crystal  space group  method  result  expt.
Sr₃Ni₂  Cmmm, no. 65  r2SCAN  magnetic polarization J 0.021 T; degree of spin polarisation at the Fermi energy -30 %  -
K₂PtF₈  C2/m, no. 12  r2SCAN shifted to the HSE06 gap  refractive index n (λ → ∞) 1.60; optical dielectric constant 2.56; n(589 nm) 1.65; Δn (long-wavelength limit) 0.155; Δn at 589 nm 0.230; direct absorption onset at α = 1 μm⁻¹ 1.67 eV  -
NdFe₂Si₂  I4/mmm, no. 139  r2SCAN  T_C (4f magnetic moments excluded) 857 K; molecular-field ordering temperature without the contribution of the 4f moments 1430 K; Curie–Weiss temperature excluding 4f moments 1430 K; spin wave (SW) bandwidth W_SW 644 meV  -
orthorhombic distrontium germanide  -  r2SCAN  volume per atom 34 Å³/atom  volume = 33.67 Å³/atom (diffraction)
Tl₃Al₂F₉  R-3c, no. 167  r2SCAN  thallium electric field gradient (V_zz) 3.61 ×10²¹ V/m²; electric field gradient asymmetry η at the thallium nucleus 0.11; aluminum electric field gradient (V_zz) 0.95 ×10²¹ V/m²; electric field gradient asymmetry η at the aluminum nucleus 0.00; magnitude of C_Q(Al) 3.37 MHz; Al NQR frequency ν_NQR (highest line) 1.01 MHz  -
AgCu2F8  I222  r2SCAN  hull distance 132 meV/atom; E_coh per atom 3.05 eV atom⁻¹; theoretical density 4.51 g/cm3  -
K₂Cu₃Zn(PO₄)₃F  P2₁/m, no. 11  r2SCAN  elastic stiffness constant C11 117 GPa; elastic stiffness constant C12 29.8 GPa; elastic stiffness constant C13 37.5 GPa; elastic stiffness constant C22 90.1 GPa; elastic stiffness constant C23 16.9 GPa; elastic stiffness constant C33 68.4 GPa  -
Ca₃Al₂Ge₄  C2/m, no. 12  r2SCAN  elastic shear modulus 29.2 GPa; elastic modulus 73.9 GPa; Poisson's coefficient ν 0.27; theoretical density 3.69 g/cm3; bulk modulus B 52.3 GPa; universal anisotropy index A^U 0.58  -
BaPd₂Bi  Pmmn, no. 59  r2SCAN+rVV10  elastic stiffness constant C44 7.3 GPa; elastic stiffness constant C55 12.5 GPa; elastic stiffness constant C66 17.1 GPa  -
Ag₂CdGeS₄  I-42m, no. 121  r2SCAN  energy separation between the two highest valence bands 0.00 eV  -
Hf₄GaSi₃  Pmm2, no. 25  r2SCAN  ħω_p (intraband, unscreened) 3.30 eV; smallest principal Drude plasma energy ħω_p 2.92 eV; solar absorptance at zero transmittance 47 %; luminous transmittance of a 10 nm thick film 26 %; average interband contribution to Im(ε) in the 800–2500 nm range 32  -
cinnabar mercuric telluride  -  r2SCAN+rVV10  energy separation between the two highest valence bands 0.15 eV  -
CaInGaBi  Pmmm, no. 47  r2SCAN+rVV10  elastic stiffness constant C11 68.8 GPa; elastic stiffness constant C12 36.4 GPa; elastic stiffness constant C13 29.8 GPa; elastic stiffness constant C22 66.3 GPa; elastic stiffness constant C23 33.9 GPa; elastic stiffness constant C33 58.1 GPa  -
CaGa₂SnO₆  R-3, no. 148  r2SCAN  magnitude of C_Q(Ga) 20.6 MHz; Ga NQR frequency ν_NQR (highest line) 10.3 MHz; tin electric field gradient (V_zz) 7.19 ×10²¹ V/m²; electric field gradient asymmetry η at the tin nucleus 0.00; oxygen electric field gradient (V_zz) -3.96 ×10²¹ V/m²; electric field gradient asymmetry η at the oxygen nucleus 0.48  -
Ba3SrSb2O9  P-3m1  r2SCAN  conduction-band effective mass parallel to the ab plane 0.28 m_0; electron m* (∥ c) 0.51 m_0  -
BaAu₂Ga₆  P4/mmm, no. 123  r2SCAN  occupation n_4p per Ga atom 2.0; occupied Ga 4p band center relative to the Fermi level -3.97 eV  -
ScPd6Sn2  C2/m  r2SCAN  average interband contribution to Im(ε) in the 800–2500 nm range 42  -
ZrPtSi  Pnma, no. 62  r2SCAN  elastic stiffness constant C44 119 GPa; elastic stiffness constant C55 114 GPa; elastic stiffness constant C66 121 GPa  -
CaMg₅Au₆  P2/m, no. 10  r2SCAN  elastic stiffness constant C46 0.6 GPa  -
Zr₃SnN  Cmcm, no. 63  r2SCAN  bulk modulus B 144 GPa  -
Li₄HfVO₆  C2, no. 5  HSE06  largest unsigned sphere-projected magnetic moment among vanadium sites 0.78 μ_B  -
VAl₁₄  P4₂/mnm, no. 136  r2SCAN  product of resistivity and electron mean free path along the least favourable axis 18.7 ×10⁻¹⁶ Ω m²  -
LaTi(PO4)2  C2  r2SCAN+U  magnitude of C_Q(Ti) 23.3 MHz; Ti NQR frequency ν_NQR (highest line) 4.56 MHz; phosphorus electric field gradient (V_zz) 0.88 ×10²¹ V/m²; electric field gradient asymmetry η at the phosphorus nucleus 0.87  -
HfZr₃C₂Te₂  P3m1, no. 156  r2SCAN  avg. Bader charge (Hf) 1.75 e; avg. Bader charge (Zr) 1.67 e; avg. Bader charge (C) -2.23 e; avg. Bader charge (Te) -1.16 e  -
Ba₃Sr₃Sb₂P₄  P-62m, no. 189  r2SCAN+rVV10  elastic stiffness constant C11 66.5 GPa; elastic stiffness constant C12 30.0 GPa; elastic stiffness constant C13 25.6 GPa; elastic stiffness constant C33 71.8 GPa; elastic stiffness constant C44 24.5 GPa  -
WCoIr₂  Amm2, no. 38  r2SCAN  E_form -0.2 eV atom⁻¹  -
YZn₂  Fd-3m, no. 227  r2SCAN  imaginary part of the interband dielectric function at 0.5 eV 66; imaginary part of the interband dielectric function at 0.75 eV 79; imaginary part of the interband dielectric function at 1 eV 62; imaginary part of the interband dielectric function at 1.25 eV 30; imaginary part of the interband dielectric function at 1.5 eV 23; imaginary part of the interband dielectric function at 2 eV 13  -
TlTaSi₃O₉  P-6c2, no. 188  r2SCAN shifted to the HSE06 gap  refractive index n (λ → ∞) 1.77; optical dielectric constant 3.12; n(589 nm) 1.80; Δn (long-wavelength limit) 0.003; Δn at 589 nm 0.004; Abbe coefficient 38  -
Ba₃NiC₄  C2/m, no. 12  r2SCAN  elastic stiffness constant C44 22.8 GPa; elastic stiffness constant C55 28.7 GPa; elastic stiffness constant C66 9.9 GPa; elastic stiffness constant C15 -23.2 GPa; elastic stiffness constant C25 12.6 GPa; elastic stiffness constant C35 10.7 GPa  -
Ba₃Zn₃Al  Cmcm, no. 63  r2SCAN  bulk modulus B 24 GPa  -
Al5Sb3Te3  Pmm2  r2SCAN + spin-orbit coupling  valence-band spin-splitting energy 3 meV; valence-band spin-splitting strength α_v 0.11 eV Å; spin splitting of the conduction band 5 meV; spin-splitting parameter α of the conduction band 0.37 eV Å  -
MnV₂O₆ (manganese metavanadate)  C2/c, no. 15  r2SCAN+U  E_form -2.3 eV atom⁻¹  MnV2O6 (C2/m): formation enthalpy = -477.9 kcal/mol, or -2.303 eV/atom (powder, 298.15 K, from the elements, solution calorimetry)